## Sr3NP (space group Pm-3m)
DFT-PBEsol results
formation enthalpy: -0.85 eV atom⁻¹

## CdHg4SSe4 (space group Imm2)
DFT-PBE results
formation enthalpy: -0.28 eV atom⁻¹

## CdSnZnO3 (space group No. 99)
PBEsol+D3(BJ) results
remark: doubtful: the gap is so narrow that the bands may be inverted
orientationally averaged effective hole mass (harmonic average): 0.837 mₑ

## wurtzite InSb (space group P63mc)
SevenNet-0 (machine-learned potential) results
C44: 11.37 GPa
Poisson's ratio from the Hill-averaged bulk and shear moduli: 0.346
Vickers hardness HV from an empirical formula: 1.931 GPa
polycrystalline longitudinal sound velocity: 3.177 km/s
transverse sound velocity vt of the polycrystalline aggregate: 1.543 km/s
elastic-constant Debye temperature TD: 155.5 K
measured: InSb (F-43m): Poisson's ratio 0.298 (isotropic average of measured elastic constants), longitudinal speed of sound 3.59 km/s (293 K), transverse speed of sound 1.91 km/s (293 K), Debye temperature 202 K; InSb (zincblende, F-43m): hardness 2.26 GPa

## alpha-NaOH
PBE+D3(BJ)-ATM results
remark: doubtful
orientationally averaged effective hole mass (harmonic average): 1.407 mₑ

## Ca2In2O5 (space group No. 15)
DFT-r2SCAN results
V/N: 13.7 A^3/atom

## Al2SeS (space group No. 160)
PBE+D3(BJ) results
V/N: 22.9 A^3/atom

## B2 NiAl, uniaxial [111] strain of +2%
DFT-PBEsol results
remark: without LO-TO splitting
ω_max(Γ): 307 cm⁻¹

## Ni3Fe (space group R-3m), +2% biaxial strain in the (0001) plane, other dimensions held
EAM (force field) results
strain energy per atom: 10.23 meV/atom
mean in-plane stress σ∥ (positive = tensile): 6.928 GPa

## Ca6CoNiTi2O12 (space group No. 155)
DFT-PBE results
remark: doubtful: it includes the strain energy of another functional's geometry
formation enthalpy: -2.76 eV atom⁻¹

## MgZn2Te3 (space group No. 156)
DFT-PBE results
G_VRH: 17.81 GPa
Young's modulus E in the Hill approximation: 46.42 GPa
C11: 66.84 GPa
C12: 26.61 GPa
C13: 23.29 GPa

## PbSiGe2 (space group P-4m2), +1% biaxial strain in the (001) plane
DFT-r2SCAN results
density of states within about 0.2 eV of the Fermi energy: 0.051 states/eV per atom
strain energy per atom: 1.431 meV/atom
mean in-plane stress σ∥ (positive = tensile): 0.995 GPa

## HfSi2N4 (space group Imma)
r2SCAN+rVV10 results
effective mass of electrons: 0.38 mₑ

## K2NiF4-type Sr2TiO4
rigid-ion Morse (force field) results
frequency of the lowest Γ-point optical mode (negative values denote imaginary frequencies): 108.3 cm⁻¹

## GeWO5 (space group No. 38)
DFT-PBEsol results
formation enthalpy: -1.77 eV atom⁻¹

## TaNb4P5 (space group No. 166)
PET-OMat-S (machine-learned potential) results
V/N: 16.5 A^3/atom

## CaCoCO2 (space group P4/mmm)
DFT-PBE results
calculated density: 4.269 g cm⁻³
mean NN distance: 2.027 Å
length of lattice vector a: 3.992 Å
cell length c: 3.491 Å
⟨d⟩ from the Ca site to its 12 NNs: 2.709 Å

## CdMgSSe (space group Pmm2)
GW (G0W0@PBE) results
theoretical minimum vertical band gap: 2.615 eV

## GaAl2 (space group I4/mmm), -0.8% uniaxial strain along [100]
DFT-PBEsol results
theoretical band gap: 0.00 eV

## Sn2GeSi (space group No. 12), ε_biax = +4.5% in the (100) plane
GFN1-xTB (tight binding) results
V/N: 28.8 A^3/atom

## LaCeBr6 (space group No. 174), uniaxial [0001] strain of +1.5%
DFT-PBE results
mean transverse strain ε_trans: -0.843 %

## Ta4NbC5 (space group No. 139), at 2 gigapascals
DFT-PBE results
theoretical band gap: 0.00 eV

## La2MnFeO6 (space group No. 225)
DFT-r2SCAN results
magnetic moment per atom: 0.70 Bohr magnetons per atom

## PtNiSn (space group No. 194), at 10 gigapascals
DFT-PBEsol results
total density of states (TDOS) at EF: 0.453 states/eV per atom

## paraelectric LiNbO3, at 8 gigapascals
DFT-PBEsol results
V/N: 10.1 A^3/atom
measured: LiNbO3 (R-3c) at ambient pressure: volume 10.29 Å³/atom (diffraction)

## ZrSSe, two-dimensional (2D) nanosheet
DFT-PBE results
remark: doubtful
ionization potential (IP): 6.58 eV

## PbAl2HfO6 (space group No. 123)
DFT-r2SCAN results
effective mass of electrons: 0.55 mₑ

## GaAlN2 (space group No. 8), uniaxial [010] strain of +1%
DFT-PBEsol results
effective mass of electrons: 0.25 mₑ

## Ba3Ti2SnO9 (space group Cmm2), +1.2% uniaxial strain along [010]
DFT-r2SCAN results
theoretical minimum vertical band gap: 2.886 eV

## Mn2NiCu (space group No. 160), shear strain of +1.2% between the [0001] and [11-20] directions
DFT-r2SCAN results
mean NN distance: 2.408 Å
minimum distance from Ni to its nearest neighbors: 2.463 Å
distance from Ni to its farthest first-shell neighbor: 2.528 Å

## LuScSi2O7 (space group No. 5), ε_biax = -1.6% in the (010) plane
DFT-PBEsol results
V/N: 11.7 A^3/atom

## Sc5Al3N8 (space group P3m1)
DFT-PBE results
V/N: 13.0 A^3/atom